First-principles data

PET-OMat-S (machine-learned potential) gives CuInSr [C2/m, no. 12] a volume of 26.4 Å^3/atom.

r2SCAN predicts that ordered Ru₃Zn₂Si₀.₅Ge₀.₅ [C2/m, no. 12] has a ΔE_f of -0.14 eV atom⁻¹.

PET-OMat-S (machine-learned potential) gives Ag₄Rh [I4/m, no. 87] a lowest zone-center optical phonon frequency (negative if imaginary) of 101.8 cm-1.

LDA gives HgGeS [P3m1] (-2.4% biaxial strain in the (0001) plane) a lowest zone-center optical phonon frequency (negative if imaginary) of 17.85 cm-1.

HISS gives CaMgAu2 [P4/mmm] (+1.2% shear strain between [100] and [001]) a mean density of states in a window of roughly ±0.2 eV centred on E_F of 0.334 states/eV per atom, a mean Fermi velocity ⟨v_F⟩ of 9.289 10⁵ m/s, a strain energy per atom of 0.247 meV per atom and a τ_shear of 0.308 GPa.

LDA gives O₄SnZr [I4₁md, no. 109] an enthalpy of mixing ΔH_mix from the P42/mnm end members SnO₂ and ZrO₂ of 40.41 meV per atom.

HSE06 gives ZrMoZn4 [F-43m] (+1% biaxial strain in the (111) plane) a mean density of states in a window of roughly ±0.2 eV centred on E_F of 0.343 states/eV per atom, a strain energy per atom of 2.591 meV per atom and an average of the two in-plane principal stresses (tension taken as positive) of 2.675 GPa.

PET-OMat-S (machine-learned potential) predicts that Sc2RuZn2 [I4/mmm] has a volume of 17.2 Å^3/atom.

SevenNet-l3i5 (machine-learned potential) predicts that AuLaSeTe [R3̄m, no. 166] (fixed LaAgSeTe cell) has a lowest zone-center optical phonon frequency (negative if imaginary) of 27.62 cm-1.

HSE06 predicts that CdZn4Te5 [P3m1] (+2% biaxial strain in the (0001) plane, other dimensions held) has a computed VBM–CBM gap of 1.77 eV.

RPA@r2SCAN gives SrCaTiPtO6 [I-4] (remark: doubtful: the cell and its end members may not have kept one structure) an enthalpy of mixing ΔH_mix from the I4/m end members Sr₂TiPtO₆ and Ca₂TiPtO₆ of 6.904 meV per atom.

PBEsol+D3 gives CaGaLaMg [F4̄3m, no. 216] a computed VBM–CBM gap of 0.00 eV.

PET-OMat-S+D3(BJ) (machine-learned potential) gives NaBeAs [P-6m2] a volume of 18.2 Å^3/atom. Experiment gives NaBeAs (P63/mmc) a volume of 18.85 Å³/atom (diffraction).

AM05 predicts that AgAuInSn [I4̄m2, no. 119] has a volume of 20.3 Å^3/atom.

WC predicts that SrAl2C2 [P-3m1] has a volume of 14.2 Å^3/atom.

PBEsol gives Be2Zn3Se4Te [R3m] a total (electronic + ionic) dielectric constant of 9.5.

M06-SX predicts that CGeSi₁₀ [P3m1, no. 156] has a computed VBM–CBM gap of 0.00 eV.

r2SCAN predicts that ordered Mg₀.₂Hg₀.₂Zn₀.₆Te [R3m, no. 160] has a ΔE_f of -0.57 eV atom⁻¹.

PET-OMat-S (machine-learned potential) gives AuCaGaLa [F4̄3m, no. 216] a ΔE_f of -0.68 eV atom⁻¹.

r2SCAN+rVV10 gives AgPt₃ [Pmmm, no. 47] a mean density of states in a window of roughly ±0.2 eV centred on E_F of 1.188 states/eV per atom and a mean Fermi velocity ⟨v_F⟩ of 3.147 10⁵ m/s.

LDA gives Ca₂O₇Sb₂ [C2/m, no. 12] a computed VBM–CBM gap of 2.40 eV. Experiment gives Ca2O7Sb2 (Imma) a band gap of 4.02 eV.

ωB97X predicts that ordered Mg₀.₄Cd₀.₄Hg₀.₂Te [Imm2, no. 44] (-1.6% (100) biaxial strain) (remark: doubtful: the k-mesh, or the interpolation on it, may be too coarse) has a computed VBM–CBM gap of 6.08 eV.

PBEsol+DMFT predicts that AlCoCuTa [F4̄3m, no. 216] has a largest local d moment surviving at long times in the paramagnet of 0.163 μB and a max. instantaneous d moment of 1.427 μB.

PBEsol predicts that La2PtGa [P4/mmm] has a computed VBM–CBM gap of 0.00 eV.

LDA gives ordered Cd₀.₅Zn₀.₅Al₁.₅In₀.₅O₄ [Cm, no. 8] a ΔE_f of -2.53 eV atom⁻¹.

HSE06 gives Li₂O₄Rb₂Th [C2/m, no. 12] a computed VBM–CBM gap of 4.18 eV.

SevenNet-0 (machine-learned potential) predicts that ordered La₃As₁.₅P₀.₅ [Cm, no. 8] has a lowest zone-center optical phonon frequency (negative if imaginary) of 51.43 cm-1.

MACE-MPA-0 (machine-learned potential) gives CrNi₄ [I4/m, no. 87] a lowest zone-center optical phonon frequency (negative if imaginary) of 168.8 cm-1.

PBEsol predicts that HfO₃Y₂ [I4/mmm, no. 139] has a lowest zone-center optical phonon frequency (negative if imaginary) of 93.28 cm-1.

r2SCAN+SOC gives CuInSSe [I2₁2₁2₁, no. 24] (uniaxial [001] strain of -1.5%) a strain energy per atom of 0.683 meV per atom and a uniaxial tensile stress (negative in compression) of -0.626 GPa.

r2SCAN gives BiMn₄Pt₄Sb₃ [P4̄3m, no. 215] a ΔE_f of -0.56 eV atom⁻¹.

r2SCAN gives BaSrLuBiO6 [F-43m] a mass density of 7.694 g/cm^3, a mean nearest-neighbour distance of 2.271 angstrom, a cell length a of 8.474 angstrom, a mean interatomic distance between barium and its 12 nearest neighbouring atoms of 2.996 angstrom and a mean interatomic distance between strontium and its 12 nearest neighbouring atoms of 2.996 angstrom.